Ba2BiTaO6 (space group R-3), V substituting for Bi, 1 in 4 by PBEsol -> calculated width of the largest electronic gap close to E_F 0.692 eV, calculated occupied-unoccupied gap 0.020 eV; vs lab value: Ba2BiTaO6 (R-3): band gap = 3.2 eV (film, 40 nm, optical absorption)
Mg-Ir-Al compound Mg2IrAl3 (space group P6_3/mmc), (10-10) surface, 9.1 Å film by MS-PBEl -> density of states within about 0.2 eV of the Fermi energy 0.417 states/eV per atom
Au-Cu compound Au4Cu3 (space group I4/mmm), (100) surface, 7.3 Å film by HSE06 -> E_vac − E_F 4.61 eV
cesium sodium arsenide CsNa2As (space group Pmmn), lithium-for-sodium substitution (Li(Na)), 1 in 16 by r2SCAN+D3(BJ)-ATM -> calculated width of the largest electronic gap close to E_F 0.669 eV, calculated occupied-unoccupied gap 0.669 eV
ordered Ge0.625Si0.375 (space group Amm2), neutral silicon-on-germanium antisite defect (Si(Ge)) (site 3 of 4), 48-atom cell by LDA -> calculated occupied-unoccupied gap 0.172 eV, calculated width of the largest electronic gap close to E_F 0.238 eV
yttrium scandium germanide YScGe2 (space group Pmc2_1), (010) surface, 5.6 Å film by PET-OMAD-S (machine-learned potential) -> surface energy γ 1.44 J/m^2
Hf6FeNi (space group I4/mmm), (100) surface, 11.2 Å film by PBEsol -> E_vac − E_F 3.91 eV
calcium manganese phosphide Ca5MnP4 (space group Cm), (010) surface, 6.1 Å film by PBEsol (remark: not the ground state) -> max. atomic spin moment m_s 3.517 Bohr magnetons
ordered In0.25Ga0.25Al0.5P (space group R3m) by r2SCAN -> a 3.937 Å, c-axis length 38.74 Å
Ca2Zn7Ga (space group P-4m2), neutral Ga interstitial, 30-atom cell, from the pure elements by r2SCAN+D3(BJ)-ATM (remark: doubtful: it includes the strain energy of another functional's geometry) -> ΔE_f 1.31 eV
As1 In6 N5 (space group Cm), neutral arsenic-on-nitrogen antisite defect (As(N)) (site 2 of 3), 36-atom cell by M06-2X (remark: doubtful) -> calculated width of the largest electronic gap close to E_F 2.111 eV, calculated occupied-unoccupied gap 2.111 eV
ScTi2Zn6 (space group P6/mmm) by rev-vdW-DF2 (remark: doubtful: it includes the strain energy of another functional's geometry) -> formation energy per atom -0.24 eV atom⁻¹
Ca-Cu-Cd compound Ca5Cu2Cd (space group Fmmm), lithium-for-cadmium substitution (Li(Cd)), 1 in 4 by HSE06 -> substitutional energy 0.86 eV
Ti-Fe-Pd compound Ti3Fe2Pd (space group P4/mmm), (110) surface, 8.1 Å film by HSE06 (remark: doubtful: it includes the strain energy of another functional's geometry) -> surface energy γ 2.50 J/m^2
Rh-Sn compound RhSn4 (space group C2/m), neutral rhodium vacancy (V(Rh)), 30-atom cell, Rh-rich by HSE06 (remark: doubtful: it includes the strain energy of another functional's geometry) -> ΔE_f 2.44 eV
calcium tin oxide Ca2SnO4 (space group Imma), lead-for-tin substitution (Pb(Sn)), 1 in 4 by HSE06 -> calculated width of the largest electronic gap close to E_F 3.335 eV, calculated occupied-unoccupied gap 3.335 eV; vs lab value: undoped Ca2SnO4 (Pbam): band gap = 5.05 eV
CdZn3Si2O8 (space group Imm2), Ge substituting for Si, 1 in 4 by r2SCAN -> a 5.741 Å, b-axis length 5.934 Å, c-axis length 8.662 Å, avg. dopant–NN distance (6 neighbors) 1.921 Å, ΔV/V (per-atom volumes) 1.790 %
Co-Pd compound Co13Pd (space group Cm), neutral cobalt vacancy (V(Co)) (site 1 of 13), 42-atom cell by r2SCAN -> density of states within about 0.4 eV of the Fermi energy 0.842 states/eV per atom, spin polarization P close to the Fermi level -69.06 %, M_tot per cell 70 Bohr magnetons, max. atomic spin moment m_s 1.984 Bohr magnetons
Ti-Rh-Zn compound TiRhZn (space group P-3m1) by PBEsol -> density of states within about 0.2 eV of the Fermi energy 0.557 states/eV per atom, G_VRH 46.70 GPa, isotropic Young's modulus in the Voigt–Reuss–Hill (VRH) scheme 128.7 GPa, elastic stiffness c11 285.7 GPa, elastic stiffness c12 131.9 GPa, elastic stiffness c13 111.8 GPa
NbW2S3Se3 (space group P3m1), neutral W vacancy (site 2 of 2), 36-atom cell, from the pure elements by PET-OMat-S (machine-learned potential) (remark: doubtful: it includes the strain energy of another functional's geometry) -> ΔE_f 4.73 eV
Sc-Zr-Pd compound Sc2ZrPd (space group P4/mmm) by TM (remark: doubtful: it includes the strain energy of another functional's geometry) -> formation energy per atom -0.39 eV atom⁻¹
Al1 As3 B1 Ga1 (space group Cm), neutral arsenic vacancy (V(As)) (site 2 of 3), 36-atom cell by AM05 (remark: doubtful: the moment doesn't fit the electron count, so bands are partly filled on this k-mesh) -> M_tot per cell 0.664 Bohr magnetons, max. atomic spin moment m_s 0.108 Bohr magnetons
barium calcium cadmium arsenide BaCaCdAs2 (space group Cmc2_1), (100) surface, 6.6 Å film by LDA -> electron affinity χ 3.63 eV
Cd2 Cs1 Pb1 Rb1 Se4 (space group Cm) by DD-r2SCANH -> calculated band gap 2.54 eV
Ag-Zn-Al compound Ag4Zn2Al (space group Cmmm), neutral zinc-on-aluminum antisite defect (Zn(Al)), 28-atom cell by HSE06 (remark: doubtful) -> density of states within about 0.4 eV of the Fermi energy 0.234 states/eV per atom
La-Ni-In compound LaNi2In (space group P6_3/mmc), barium-for-lanthanum substitution (Ba(La)), 1 in 8 by r2SCAN -> density of states within about 0.4 eV of the Fermi energy 0.697 states/eV per atom
LiP (space group P21/c), (010) surface, 12.3 Å film by r2SCAN+rVV10 -> surface energy γ 0.91 J/m^2
Cl1 Pr1 Te1 (space group P4/nmm), selenium-for-chlorine substitution (Se(Cl)), 25% Se by HSE06 (remark: doubtful: the k-mesh, or the interpolation on it, may be too coarse) -> M_tot per cell 7.75 Bohr magnetons
lanthanum manganese iridium silicide La2MnIr3Si4 (space group C222), arsenic-for-silicon substitution (As(Si)) (site 3 of 3), 1 in 12 by r2SCAN (remark: doubtful: it includes the strain energy of another functional's geometry) -> substitutional energy -0.22 eV
Hg1 I1 Sb1 Te1(010) slab (space group Cm), 10.6 Å film by HISS -> VBM depth below vacuum 5.45 eV
GeAs2Te4 (space group R-3m), sheet, 2 layers by LDA -> calculated band gap 0.35 eV
Cd4SiSe6 (space group Cc), In substituting for Si, 1 in 4 by LDA (remark: doubtful: it includes the strain energy of another functional's geometry) -> substitutional energy 1.56 eV